DFT results

Hf3NbCN3 in No. 38; TM; electronic DOS in a window of about ±0.2 eV centered on the Fermi energy: 0.299 states/eV per atom
FeCu3Ni3 in No. 160; DFT (r2SCAN); electronic DOS in a window of about ±0.2 eV centered on the Fermi energy: 0.822 states/eV per atom; spin polarization P close to the Fermi level: -64.36 %; largest local magnetic moment (spin contribution): 2.781 μ_B
Cd4Bi2O in I4/mmm, on the lattice of Ca4Bi2O; DFT (r2SCAN); electronic DOS in a window of about ±0.2 eV centered on the Fermi energy: 0.370 states/eV per atom
LiC12, two-dimensional structure; DFT-PBEsol; electronic DOS in a window of about ±0.2 eV centered on the Fermi energy: 0.171 states/eV per atom
Pd2NiSn4 in No. 166, +4.5% [1-100] uniaxial strain, lateral dimensions fixed; HISS; electronic DOS in a window of about ±0.2 eV centered on the Fermi energy: 0.286 states/eV per atom; strain-induced change in total energy: 17.56 meV atom⁻¹; uniaxial tensile stress (negative in compression): 5.984 GPa
ThSi2-type YSi2, (110) in-plane biaxial strain of +0.5%; vdW-DF3-opt2; electronic DOS in a window of about ±0.2 eV centered on the Fermi energy: 0.373 states/eV per atom; strain-induced change in total energy: 0.512 meV atom⁻¹; average in-plane stress (tensile positive): 0.934 GPa
RuNiCu in No. 44, uniaxial strain ε = +2.4% along [010]; DFT-PBEsol; electronic DOS in a window of about ±0.2 eV centered on the Fermi energy: 1.562 states/eV per atom; mean Fermi velocity ⟨vF⟩: 2.049 10⁵ m/s; strain-induced change in total energy: 2.542 meV atom⁻¹; uniaxial tensile stress (negative in compression): 2.914 GPa
PbCd4S3Se2 in No. 107; DFT (LDA); electronic DOS in a window of about ±0.2 eV centered on the Fermi energy: 0.134 states/eV per atom
B20 MnGe, all spins aligned parallel; DFT (r2SCAN); electronic DOS in a window of about ±0.2 eV centered on the Fermi energy: 0.462 states/eV per atom; spin polarization P close to the Fermi level: -14.46 %; largest local magnetic moment (spin contribution): 2.748 μ_B [lab value: MnGe (B20 cubic, P213): ordered moment 1.83 μB (for Mn, 10 K, neutron powder diffraction)]
NbPSe in P4/nmm, on the lattice of UPSe; DFT (r2SCAN); electronic DOS in a window of about ±0.2 eV centered on the Fermi energy: 0.733 states/eV per atom
KCaNb2O6 in Cmmm; optB88-vdW; electronic DOS in a window of about ±0.2 eV centered on the Fermi energy: 0.180 states/eV per atom
In3GaAs3P in No. 123; hybrid DFT (HSE06); electronic DOS in a window of about ±0.2 eV centered on the Fermi energy: 0.440 states/eV per atom
TaPt2Se3Te3 in Cm, at 8 GPa; r2SCAN+D3(BJ); electronic DOS in a window of about ±0.2 eV centered on the Fermi energy: 0.464 states/eV per atom
Nb2TiTa2C5 in No. 160, at 8 gigapascals; TASK; electronic DOS in a window of about ±0.2 eV centered on the Fermi energy: 0.272 states/eV per atom
TiSnTaS6 in No. 146; optB88-vdW; electronic DOS in a window of about ±0.2 eV centered on the Fermi energy: 0.207 states/eV per atom
Zn2InSb2 in No. 139, (110) in-plane biaxial strain of -2.4%; DFT-PBEsol; electronic DOS in a window of about ±0.2 eV centered on the Fermi energy: 0.368 states/eV per atom; strain-induced change in total energy: 4.267 meV atom⁻¹; average in-plane stress (tensile positive): -1.237 GPa
Mn2CoInN in No. 123; DFT (r2SCAN); electronic DOS in a window of about ±0.2 eV centered on the Fermi energy: 0.716 states/eV per atom; spin polarization P close to the Fermi level: -62.63 %; largest local magnetic moment (spin contribution): 2.977 μ_B
Pt7In in Fm-3m; hybrid DFT (HSE06) (remark: doubtful); electronic DOS in a window of about ±0.2 eV centered on the Fermi energy: 0.847 states/eV per atom
Hf2ZrCrN4 in No. 47; HSE12s; electronic DOS in a window of about ±0.2 eV centered on the Fermi energy: 0.225 states/eV per atom; spin polarization P close to the Fermi level: -1.18 %; modulus of rigidity (Hill average): 181.1 GPa; E_Hill: 439.4 GPa; largest local magnetic moment (spin contribution): 3.027 μ_B; VRH Poisson's ratio: 0.213
Ca2LaPt2PdGa3 in No. 38, at 9 gigapascals; SG4; electronic DOS in a window of about ±0.2 eV centered on the Fermi energy: 0.539 states/eV per atom
SrMgPt2Si2 in P-3m1; WC; electronic DOS in a window of about ±0.2 eV centered on the Fermi energy: 0.375 states/eV per atom
ZrTaNb6 in No. 38; DFT (r2SCAN); electronic DOS in a window of about ±0.2 eV centered on the Fermi energy: 1.430 states/eV per atom
Ta3Cu5 in No. 65; DFT (LDA); electronic DOS in a window of about ±0.2 eV centered on the Fermi energy: 0.789 states/eV per atom
Ag2Te2S in No. 12, uniaxial strain ε = -1.5% along [010]; DFT (r2SCAN); electronic DOS in a window of about ±0.2 eV centered on the Fermi energy: 0.417 states/eV per atom; strain-induced change in total energy: 0.313 meV atom⁻¹; uniaxial tensile stress (negative in compression): -0.300 GPa
Sn2SiGe2 in No. 160; DFT (LDA); electronic DOS in a window of about ±0.2 eV centered on the Fermi energy: 0.087 states/eV per atom
Fe5Ge in No. 164; DFT (r2SCAN); electronic DOS in a window of about ±0.2 eV centered on the Fermi energy: 0.587 states/eV per atom; spin polarization P close to the Fermi level: -45.46 %; largest local magnetic moment (spin contribution): 2.741 μ_B
Y2NiZn3 in Pmm2; r2SCAN-L; electronic DOS in a window of about ±0.2 eV centered on the Fermi energy: 0.788 states/eV per atom
Pd2Al in No. 194; hybrid DFT (HSE06); electronic DOS in a window of about ±0.2 eV centered on the Fermi energy: 0.223 states/eV per atom
Rh2Zn3Pt3 in No. 21; DFT (LDA); electronic DOS in a window of about ±0.2 eV centered on the Fermi energy: 0.845 states/eV per atom
Ga5N4P in No. 119, (001) in-plane biaxial strain of -0.5%; DFT (r2SCAN); electronic DOS in a window of about ±0.2 eV centered on the Fermi energy: 0.036 states/eV per atom; strain-induced change in total energy: 0.498 meV atom⁻¹; average in-plane stress (tensile positive): -1.156 GPa
SnTe in No. 194; vdW-DF-cx; electronic DOS in a window of about ±0.2 eV centered on the Fermi energy: 0.171 states/eV per atom; mean Fermi velocity ⟨vF⟩: 5.753 10⁵ m/s
Nb2S3Te, two-dimensional structure; hybrid DFT (HSE06); electronic DOS in a window of about ±0.2 eV centered on the Fermi energy: 0.399 states/eV per atom